First-principles data

Compound & Symmetry & Case & Method & Remark & Result & experiment \\
\hline
galena (PbS) & Fm-3m & - & PBE0 & - & elastic stiffness constant C$_{33}$ 138 GPa; elastic stiffness constant C$_{44}$ 21.8 GPa; elastic stiffness constant C$_{66}$ 21.8 GPa & C44 25 GPa (galena, single crystal, 298 K) \\
YAl2 & Fd-3m & - & PBE & - & lattice parameter a 7.876 Å & a = 7.853 Å (C15) \\
scheelite calcium tungstate & - & - & vdW-DF3-opt2 & - & atomic volume 12.9 A^3/atom & volume 13.03 Å³/atom (diffraction) \\
pyrite-type SiAs2 & Pa-3 & - & revTPSS & - & lattice parameter a 6.010 Å & a = 6.023 Å (diffraction) \\
WOF$_4$ (tungsten oxytetrafluoride) & P$\bar{1}$ & - & BLYP & it relaxed far from the starting structure & lattice parameter a 10.144 Å; b-axis lattice constant 12.898 Å; lattice parameter c 13.102 Å; interaxial angle alpha 111.55 deg; unit-cell angle β 86.10 deg; interaxial angle gamma 87.89 deg & - \\
M'-type yttrium tantalate & - & structure relaxed at the r²SCAN level & evGW0 & - & theoretical energy gap 6.58 eV & optical gap 5.1 eV (at an unstated temperature, from absorption and luminescence, on a powder) \\
Eu (europium) & Im$\bar{3}$m & - & revPBE & - & lattice parameter a 4.484 Å & - \\
CoFe$_2$O$_4$ (cobalt ferrite) & Imma & - & r2SCANh & - & K$_0$ 201 GPa & CoFe2O4 (Fd-3m): bulk modulus 185.7 GPa (single crystal, from measured single-crystal elastic constants) \\
livingstonite HgSb$_4$S$_8$ & - & - & LDA & - & ε(0) 79.5 & static permittivity 105 (livingstonite, along c, 295 K, at 10 GHz, varies 90-125 between specimens) \\
sphene (calcium titanium silicate) & C2/c & - & r2SCAN+rVV10 & - & elastic stiffness constant C$_{33}$ 260 GPa; elastic stiffness constant C$_{44}$ 50.8 GPa; elastic stiffness constant C$_{66}$ 68.5 GPa & - \\
antifluorite diberyllium boride & - & - & r²SCAN & - & K$_0$ 148 GPa & bulk modulus 126 GPa (ceramic, ultrasonic velocity) \\
rock-salt TmTe & Fm-3m & 4f electrons in the valence & revPBE & - & lattice parameter a 6.369 Å & a = 6.35 Å (NaCl structure) \\